How well do first-principles methods describe C3H4N2OS (P21/c)?

Volume: calculated: r²SCAN+rVV10 10.1 Å³/atom | measured: 10.45 Å³/atom (128 K, diffraction)